* Ag₃SeS₂ (#119): r2SCAN meta-GGA v_F (rms) 4.62 10⁵ m/s, plasma frequency along the a axis 4.79 eV, intraband plasma frequency for b-axis polarisation 4.79 eV, ω_p,c 4.45 eV
* WO3 (Fd-3m): r2SCAN meta-GGA density 5.73 g cm⁻³, energy above the lowest-energy combination of other phases 50 meV per atom, E_coh 6.39 eV atom⁻¹ [observed: WO3 (P21/c): cohesive energy = 2439.8 kJ/mol (atomisation enthalpy at 298 K); WO3 (monoclinic, P21/c): density = 7.2 g/cm³]
* ZrCoSb (#189): r2SCAN meta-GGA modulus of rigidity 65 GPa, Young's modulus of elasticity 166 GPa [observed: ZrCoSb (F-43m): Young's modulus = 201 GPa]
* BaYTiN₃ (#15): HSEsol formation energy -1.57 eV atom⁻¹
* La₂Si₂O (#59): r2SCAN meta-GGA K_0 63 GPa
* RbKPdP2 (Cmcm), carriers: holes, per-atom: 0.1: r2SCAN meta-GGA Allen–Dynes log-average phonon frequency (0.1 holes/atom, r2SCAN) 7.0 meV
* Tl₂Sb₂O(PO₄)₂ (#14): r2SCAN meta-GGA modulus of rigidity 13 GPa, Young's modulus of elasticity 30 GPa
* BeSiN₂ (#115): HSE06 hybrid DFT volume 8.2 Å3/atom [observed: BeSiN2 (Pna21): volume = 8.36 Å³/atom (diffraction)]
* Cs₃Au₇ (#65): r2SCAN meta-GGA spectral bandwidth of optical hyperbolicity 0.11 eV, C* (CIE L*C*h) 7, L* value 66, red–green coordinate a* 0.00, b* -7, minimum plasma energy over polarizations 2.20 eV
* CaSc₄Se₄I₂ (#164): r2SCAN+rVV10, from the optical spectrum free-carrier plasma frequency ω_p 2.46 eV
* Ba₂RuC₁₈H₁₈Cl₆ (#2): HSE06 hybrid DFT calculated band gap E_g 3.29 eV
* ZnGa₂GeN₄ (#111), temperature: 300: Boltzmann equation in PET-MAD, on a structure that the potential relaxed and DFT didn't mean lattice thermal conductivity κ_L at 300 K (BTE, machine learning potential) 93.60 W/m-K, lattice contribution to the thermal conductivity at 300 K, maximum over all directions (Boltzmann transport, machine-learnt potential) 95.19 W/m-K, MLIP-BTE phonon thermal conductivity at 300 K, minimised over all directions 92.81 W/m-K, ratio of κ_L along the most conductive direction to that along the least conductive at 300 K (Boltzmann transport, ML interatomic potential) 1.03, average isotopically pure lattice thermal conductivity at 300 K (BTE, machine-learning potential) 111.25 W/m-K, mean relative phonon linewidth at 300 K (BTE, machine-learning potential) 0.26 %